DFT results

1. mohite (Cu₂SnS₃), under 9 GPa pressure: PET-MAD-S 1.6 (machine-learned potential) volume 18.1 Å³ per atom; vs experiment: Cu2SnS3 (Cc) at ambient pressure: volume 20.06 Å³/atom (293 K, diffraction)
2. monoclinic HgIn₂Te₃Se in Cm: AM05 formation energy -0.32 eV per atom
3. rhombohedral LuAuO₂ in R-3m: MACE-MPA-0 (machine-learned potential) shear modulus (Hill average) 41.08 GPa, Young's modulus (Hill average) 111.5 GPa, elastic constant C11 198.3 GPa, elastic constant C12 75.90 GPa, elastic constant C13 95.46 GPa, elastic constant C33 260.1 GPa
4. trigonal HgBeZnTe₃ in P3m1: r²SCAN formation energy -0.34 eV per atom
5. tetragonal AuCuIn₂Se₄ in I-4: HISS+SOC computed band gap 0.79 eV
6. trigonal Mg₂BeHg₃Te₆ in P3m1, lattice fixed to that of Mg₂BeCd₃Te₆: HSE computed band gap 0.75 eV
7. trigonal TiSnPt₃Se₁₀ in P3m1, under 1.5 GPa pressure: r2SCAN+D3(BJ) volume 21.4 Å³ per atom
8. orthorhombic Sc₂ZrO in Cmmm: r2SCAN+rVV10 density of states within about 0.2 eV of the Fermi level 0.877 states/eV per atom, mean Fermi velocity 3.060 10⁵ m/s
9. tetragonal MgZn₃O₄ in I-42m, [100] axis strained uniaxially by +1%: r²SCAN lattice constant c 9.063 Å, density 4.981 g/cm³, mean distance to the nearest neighbour 1.968 Å, shortest distance from Mg to its first shell of neighbours 1.961 Å, longest distance from Mg to its first shell of neighbours 1.961 Å, mean transverse strain -0.435 %
10. orthorhombic Ag₃In in Pmm2: HSE (remark: doubtful: the k-mesh, or the interpolation on it, may be too coarse) density of states within about 0.2 eV of the Fermi level 0.289 states/eV per atom
11. cubic AgIn₂AlF₆ in Fm-3m: GGA-PBEsol computed smallest direct gap 2.759 eV
12. AlGa5N6 in R3: GFN1-xTB (tight binding) bulk modulus 98 GPa
13. rhombohedral Co₃Si₂ in R-3m, lattice fixed to that of Co₃Ge₂: r²SCAN lowest optical phonon at the zone centre (negative if imaginary) 127.6 cm⁻¹
14. La2InGa in P4/mmm: r²SCAN density of states within about 0.2 eV of the Fermi level 0.507 states/eV per atom, mean Fermi velocity 3.964 10⁵ m/s, Drude plasma energy (mean over directions) 3.345 eV, Drude plasma energy (in the basal plane) 3.374 eV, Drude plasma energy (along c) 3.288 eV, resistivity times mean free path, ρλ (mean over directions) 25.79 10⁻¹⁶ Ω m²
15. hexagonal TiSiC₂ in P6₃mc: PET-OMAD-S+D3(BJ) (machine-learned potential) volume 11.4 Å³ per atom
16. cubic MgLu₃O in Pm-3m: r²SCAN Poisson's ratio (Hill average) 0.219, longitudinal speed of sound in a polycrystal 4.122 km/s, transverse speed of sound in a polycrystal 2.473 km/s, elastic Debye temperature 297.2 K